formula; space group; case; method; remark; result; experiment
Ti₄Ru₈SnGe₃; No. 221; -; DFT (r2SCAN); doubtful: the gap is so narrow that the bands may be crossed or inverted; computed smallest direct gap 0.116 eV; -
layered perovskite Sr₂VO₄; -; -; DFT-PBEsol; -; volume 12.9 Å³/atom; volume = 13.22 Å³/atom (diffraction)
GeCl₃F₃Si; No. 12; at 4 GPa; PET-MAD-S 1.6+D3(BJ) (machine-learned potential); -; volume 18.8 Å³/atom; -
Mg₂BiSbO₆; No. 148; -; MS2; doubtful: it includes the strain energy of another functional's geometry; formation energy -2.02 eV/atom; -
Co4RhAl5; P4/mmm; -; DFT (r2SCAN); -; formation energy -0.68 eV/atom; -
CsPbH; No. 11; -; HSE03; -; computed smallest direct gap 0.650 eV; -
Ni₅Si₂; No. 15; -; optPBE-vdW; -; formation energy -0.40 eV/atom; Ni5Si2 (P321): formation enthalpy = -72 kcal/mol (298 K)
Cd₂Zn₄Se₃Te₃; No. 156; -; MS-B86bl; -; formation energy -0.48 eV/atom; -
YbPt; Pm-3m; +2.4% biaxial strain in the (111) plane, other dimensions held; DFT (r2SCAN); -; "energy relative to the unstrained cell 15.97 meV/atom; mean in-plane stress, positive in tension 4.741 GPa"; -
BaSrAg₂PSb; No. 44; -; DFT (r2SCAN); -; volume 27.6 Å³/atom; -
MgCdZn₄Se₆; No. 156; -; hybrid DFT (HSE06); -; electron effective mass 0.14 m_e; -
HfFe2; Fd-3m; -; DFT (LDA); -; magnetic moment 0.93 μB/atom; saturation moment per atom = 0.973 μB (MgCu2 type)
Sc₄AsTeSe₃; No. 2; P1̄ ordering, 39% unlike pairs; DFT-PBEsol; -; "density of states within about 0.4 eV of the Fermi level 0.314 states/eV per atom; energy relative to the Cm order -9.672 meV/atom"; -
Ru2As3N; Pm; -; DFT-PBEsol; -; volume 14.6 Å³/atom; -
Pt (platinum); -; -; DFT-PBEsol; -; "elastic constant C44 80.78 GPa; Poisson's ratio (Hill average) 0.391; longitudinal speed of sound in a polycrystal 4.204 km/s; transverse speed of sound in a polycrystal 1.776 km/s; elastic Debye temperature 242.4 K"; C44 = 76.5 GPa (fcc), Poisson's ratio = 0.38 (fcc), longitudinal speed of sound = 3.96 km/s (298 K), transverse speed of sound = 1.713 km/s (298 K, quasi-isotropic), Debye temperature = 230 K (fcc)
Mo₆Pt₇; No. 166; -; OFR2; -; density of states within about 0.4 eV of the Fermi level 0.873 states/eV per atom; -
Sr₂NiO₄; No. 139; ferromagnetic (001) sheets with alternating magnetization; DFT-PBEsol; -; volume 12.5 Å³/atom; -
Zr₂PtS₆; No. 162; +1% biaxial strain parallel to (0001); DFT (LDA); -; "energy relative to the unstrained cell 1.481 meV/atom; mean in-plane stress, positive in tension 1.229 GPa"; -
HgMoO4; P2/c; -; hybrid DFT (HSE06); -; computed band gap 2.99 eV; -
Rb₅AgO₂Te; No. 123; -; DFT (r2SCAN); -; formation energy -1.13 eV/atom; -
CsTaF₆ (cesium hexafluorotantalate); No. 166; same cell size and shape as RbTaF₆; hybrid DFT (HSE06); -; "onset of strong absorption (10 per μm) 8.815 eV; reflectance at 589 nm 3.534 %; refractive index at 589 nm 1.463; extinction coefficient at 589 nm 0.000; refractive index at 193 nm 1.583; extinction coefficient at 193 nm 0.000"; -
Cd₄ZnSTeSe₃; No. 5; +2.4% strain along the [010] axis, no transverse cell relaxation; hybrid DFT (HSE06); -; computed smallest direct gap 1.409 eV; -
In₂MnZnF₆; No. 225; -1% [110] uniaxial strain; MACE-MPA-0 (machine-learned potential); -; volume 15.5 Å³/atom; -
Cd7MgS7Se; R3m; -; DFT-PBEsol; -; formation energy -0.70 eV/atom; -